According to GGA-PBE, Mo (Fm-3m) has a cell volume per atom of 16.0 Å^3/atom. Experimentally, Mo (Im-3m) has a volume of 15.58 Å³/atom (diffraction).
At the HSE06@PBE level, a two-dimensional (2D) nanosheet of Re₃Te₂Se₂Br (+1.5% biaxial strain in its plane) shows a computed Eg^dir of 1.833 eV.
According to GGA-PBE, ordered CuAl₀.₅Ga₀.₅O₂ (#164) (-3% biaxial strain in the (0001) plane) has a strain energy of 21.09 meV atom⁻¹.
At the r²SCAN level, SrAg₂As₂ (#139) shows an electronic density of states near the Fermi level (within about 0.2 eV) of 0.359 states/eV per atom.
According to TPSS, NbW₂MoTe₈ (#25) (remark: doubtful: it includes the strain energy of another functional's geometry) has a formation enthalpy of -0.19 eV atom⁻¹.
According to revPBE, PtFe3 (P4/mmm) (on the lattice of MnFe3) has a computed Eg of 0.00 eV.
According to r²SCAN, BaSn2PAs (P4mm) (at 6 GPa) (remark: doubtful) has an electronic density of states near the Fermi level (within about 0.2 eV) of 0.366 states/eV per atom.
According to GGA-PBEsol, ordered Hf₀.₇₅Zr₀.₂₅O₂ (#115) (+0.8% biaxial strain in the (100) plane) (remark: doubtful) has a hole eff. mass (directional harmonic avg.) of 1.156 m0.
At the PET-OMAD-S (machine-learned potential) level, Sc₂AlIn₃N₆ (#12) (+2.25% shear strain between [100] and [010]) shows a strain energy of 2.209 meV atom⁻¹ and a shearing stress (τ) of 2.748 GPa.
According to r²SCAN, 3C-carborundum (#216) (-2% biaxial strain in the (111) plane) has a cell volume per atom of 10.0 Å^3/atom. In experiments on unstrained SiC (F-43m), the volume is 10.35 Å³/atom (diffraction).
At the GW (G₀W₀@PBE) level, Sr₂ZrSnO₆ (#123) (at 3 GPa) shows a computed Eg^dir of 4.471 eV.
According to CHGNet 0.3.0+D3(BJ) (machine-learned potential), Al2SeS (P-3m1) has a cell volume per atom of 21.8 Å^3/atom.
According to GGA-PBEsol, ordered ZnS₀.₇₅Se₀.₂₅ (#156) (+1.5% biaxial strain in the (0001) plane) has a lattice parameter a of 3.893 angstrom, a lattice parameter c of 12.45 angstrom, a ρ_calc of 4.438 g/cm³, a mean nearest-neighbor separation of 2.342 angstrom, a shortest Zn–X distance (X in the first shell) of 2.323 angstrom and a longest Zn–X distance (X = first-shell neighbor) of 2.443 angstrom.
At the PET-MAD-S 1.6 (machine-learned potential) level, ordered GaP₀.₅As₀.₅ (#156) (+3% biaxial strain in the (0001) plane) shows a strain energy of 18.62 meV atom⁻¹ and an average in-plane normal stress (+ tensile, − compressive) of 4.426 GPa.
According to r²SCAN, h-boron nitride (-3% uniaxial strain along [11-20]) has a me* of 0.55 m0.
At the GGA-PBEsol level, cubic lanthanum aluminium oxide shows a ΔE relative to Imma of 5.43 meV atom⁻¹.